BiZrO4 (P-1), element: Bi
functional: r2SCAN, with a core hole
mean Bi 4f7/2 BE (with core hole): 157.11 eV
span of 4f7/2 XPS binding energies over all bismuth sites: 0.16 eV

bixbyite diindium trioxide, iron interstitial defect
functional: r²SCAN
lattice volume expansion due to a single iron interstitial: 20.1 Å3
difference in total cell magnetic moment (with minus without one interstitial Fe atom): 4 Bohr magnetons

N4SrZr3 (I4/mmm, tetragonal)
functional: r²SCAN
magnetic moment: 0.00 μ_B/atom

BaBiSn2 (P4/mmm, tetragonal)
functional: r2SCAN+rVV10
shear modulus G: 22 GPa
E-modulus: 57 GPa

Co3GaN (Pm-3m), (310) surface
functional: r²SCAN
E_surf: 1.61 J/m2

In3GaP4 (I-42m)
functional: r2SCAN+rVV10
magnetic moment: 0.00 μ_B/atom

alpha-titanium carbosilicide, double counting: fixed, kelvin: 600, wavelength: 633
functional: r2SCAN+DMFT at 600 K with a fixed double counting
paramagnetic gap from the DMFT optics calculation: 0.0 eV
633 nm optical reflectivity within DMFT: 51 %
DMFT absorption coefficient at 633 nm: 57.4 per μm
optical spectral weight ratio SW_DMFT/SW_band (0.5 eV cutoff): 95 %
solar absorptivity of the planar metal surface from dynamical mean-field theory: 46 %
DMFT-calculated visible light transmission (VLT) through a 10 nm metal layer: 23 %
experiment: Ti3SiC2 (P63/mmc): band gap 0 eV (a metal, no gap)

Sr5Si2N6 (P212121)
functional: r²SCAN
magnetic moment: 0.00 μ_B/atom

B4CaF2O6 (P-1, triclinic)
functional: r²SCAN
bulk modulus B: 51 GPa

SnIrS (P21/c)
functional: r²SCAN
density ρ: 10.06 g/cm³
energy above the lowest-energy combination of other phases: -20 meV per atom
cohesive energy (E_coh): 4.96 eV/atom

Ca2CdTeO6 (P21/c)
functional: r2SCAN+rVV10
cell volume per atom: 12.7 A^3/atom

Au2Y2Zn15(01-12) surface (R-3m, rhombohedral)
functional: r²SCAN
E_surf: 1.22 J/m2

S4Sc2Sr (Pnma, orthorhombic)
functional: DD-r2SCANH with spin-orbit coupling
lowest direct band-to-band transition energy minus band gap in DD-r2SCANH: 0.00 eV

SrCuScTe3 (Cmcm)
functional: an optimally tuned hybrid (PBE-based)
SR exact-exchange weight from optimal tuning: 33.2 %
second central moment of the Wannier function used in the tuning procedure: 3.09 Å²

1T-rhodium ditelluride (P-3m1, trigonal)
functional: r2SCAN+D4
elongation of the crystal's equilibrium form: 1
Wulff shape flatness: 2
percentage of total facet area from the dominant form in the equilibrium morphology: 40 %
Wulff-averaged surface energy: 0.61 J/m2
nanoparticle formation energy (size 5 nm): -0.308 eV/atom
sphericity (Wulff construction): 0.85

Fe2B2O5 (iron(II) pyroborate) (P-1, triclinic)
functional: HSE06
computed E_g: 3.51 eV
experiment: band gap 3.6 eV (absorption edge from diffuse reflectance)

Ag2InGaS4 (I-4), (110) surface
functional: r²SCAN
E_surf: 0.76 J/m2

AlSbI6 (C2/m), (20-1) surface
functional: r2SCAN+rVV10
ionization potential: 6.44 eV

CdHg2Se3 (Imm2, orthorhombic)
functional: r2SCAN+rVV10, for its lowest face
surface energy: 0.30 J/m2
surface ionization energy: 5.76 eV

Si19Te8 (R3c, rhombohedral)
functional: r2SCANh
cell volume per atom: 21.6 A^3/atom

Ru7Sb6Th4 (Im-3m, cubic)
functional: r2SCAN+rVV10
bulk modulus B: 157 GPa

BaGaGePt4 (Cmmm, orthorhombic)
functional: r2SCAN+rVV10
cell volume per atom: 18.2 A^3/atom

ZrB12 (zirconium dodecaboride) (Fm-3m, cubic)
functional: r²SCAN
shear modulus G: 218 GPa
E-modulus: 502 GPa

Ag6AlMg2 (P42/mnm, tetragonal)
functional: r²SCAN
magnetic moment: 0.00 μ_B/atom

SiTi3(110) surface (P42/n, tetragonal)
functional: r²SCAN
E_vac − E_F: 3.67 eV

C3NbTi5 (C2/m, monoclinic)
functional: r²SCAN
shear modulus G: 50 GPa
E-modulus: 136 GPa

Al4Lu2RhSi2(001) surface (I4/mmm, tetragonal)
functional: r²SCAN
E_surf: 1.22 J/m2

SmRhBi (Pnma)
functional: r²SCAN
remark: 4f moments left out
magnetic moment: 0.00 μ_B/atom

NbO4Ti (Cmmm, orthorhombic)
functional: r²SCAN
computed E_g: 0.00 eV

In2Te4Y (R-3m, rhombohedral)
functional: rev-vdW-DF2
density ρ: 5.44 g/cm³
energy above the lowest-energy combination of other phases: 68 meV per atom
DOS at the Fermi level: 0.43 per eV per atom

N32Si15V (R-3, rhombohedral)
functional: r²SCAN
cell volume per atom: 7.4 A^3/atom

In4SnS8 (stannum indium sulfide) (R3m, rhombohedral), (01-12)-oriented surface
functional: r2SCAN+rVV10
E_surf: 0.36 J/m2